Calculated properties

HSE predicts that LiNbIrGa (space group F-43m) has a computed Eg (direct) of 1.761 eV and a reciprocal of the direction-averaged inverse hole effective mass of 0.276 m₀. optB88-vdW predicts that monoclinic Y3ScGeBiSe2 (space group No. 6) (same cell size and shape as Y3ScGeBiTe2) has a computed energy gap of 0.0 eV. LDA predicts that orthorhombic TiNiSi4 (space group No. 22) has a N(E) within ~0.2 eV of EF of 0.594 states/eV per atom. HSE06+D3 gives C8H6S2 (space group P21/c) a computed energy gap of 3.5 eV. GGA-PBEsol predicts that CaMn2Bi2 (space group P-3m1) (remark: not the ground state; doubtful) has a V/N of 26 Å^3/atom. LDA gives CsLiO8BrCl (space group R3m) an E_form of -0.7 eV per atom. HSE predicts that tetragonal VMoNi8 (space group No. 83) has a N(E) within ~0.2 eV of EF of 0.577 states/eV per atom, a Hill-averaged shear modulus GH of 88.74 GPa, a Young's modulus (Voigt–Reuss–Hill average) of 236.7 GPa, a single-crystal elastic constant C11 of 331.2 GPa, a single-crystal elastic constant C12 of 167.2 GPa and a single-crystal elastic constant C13 of 207.1 GPa. PET-OMat-S (machine-learned potential) gives Y2Mn3FeSi4 (space group P-4m2) a single-crystal elastic constant C44 of 83.97 GPa, a ν (Hill average) of 0.265, an isotropic aggregate VP of 6.360 km s⁻¹, an isotropic aggregate VS of 3.597 km s⁻¹ and a Debye temperature from elastic constants of 477.8 K. rev-vdW-DF2 gives triclinic As2S3 (space group No. 2) a reciprocal of the direction-averaged inverse hole effective mass of 1.253 m₀. r2SCAN+rVV10 predicts that Sc6SeTe8 (space group P3m1) has an effective mass of electrons of 0.53 m₀. rev-vdW-DF2 gives trigonal HfSnSe2Te2 (space group No. 156) a N(E) within ~0.4 eV of EF of 0.344 states/eV per atom. HSE gives KFeSe2 (space group C2/c) (+1.5% biaxial strain in the (001) plane) (remark: doubtful: the k-points may have missed a band edge, or a crossing of bands) a computed energy gap of 2.1 eV. GGA-PBEsol gives Li3AcBi2 (space group P-3m1) (remark: doubtful: the gap is so narrow that the bands may be crossed or inverted) a computed energy gap of 0.1 eV. GGA-PBEsol predicts that cubic TiV4Nb (space group No. 216) has a bulk modulus B of 179 GPa. r²SCAN gives orthorhombic SnCd3Se4 (space group No. 69) a N(E) within ~0.4 eV of EF of 0.135 states/eV per atom. GGA-PBEsol predicts that tetragonal KZn4As3 (space group No. 123) has an E_form of -0.2 eV per atom. GGA-PBEsol gives monoclinic CoSn (space group No. 12) a bulk modulus B of 137 GPa. HSE06+D3 predicts that C8H12S4 (space group P-1) (at 0.5 GPa) has a V/N of 11 Å^3/atom. r²SCAN predicts that stillwellite-type PbBPO5 ((10-10) plane strained biaxially by +2.4%) has a V/N of 12 Å^3/atom. When unstrained PbBPO5 (P3121) is measured, the volume is 11.55 Å³/atom (diffraction). LDA gives Ti6NbAl5 (space group P2/m) (at 16 GPa) a N(E) within ~0.4 eV of EF of 0.759 states/eV per atom. HISS+SOC predicts that monoclinic LiLu2NbO6 (space group No. 14) ((010) plane strained biaxially by -1.6%) has a computed Eg (direct) of 6.062 eV. PET-MAD-S 1.6 (machine-learned potential) gives monoclinic Ba4SiI4 (space group No. 12) a min. optical phonon freq. at Γ (imag. as negative) of 29.58 1/cm. GGA-PBEsol predicts that NaGaS2 (space group I-42d) has a reciprocal of the direction-averaged inverse hole effective mass of 0.618 m₀, a Hill-averaged shear modulus GH of 11.12 GPa, a Young's modulus (Voigt–Reuss–Hill average) of 30.24 GPa, a single-crystal elastic constant C11 of 79.26 GPa and a single-crystal elastic constant C12 of 29.79 GPa. GGA-PBEsol gives orthorhombic BiNbO4 (space group No. 36) ((001) plane strained biaxially by -1.5%) a reciprocal of the direction-averaged inverse hole effective mass of 1.571 m₀, a strain energy of 4.963 meV per atom and an average of the two in-plane principal stresses (tension taken as positive) of -3.571 GPa.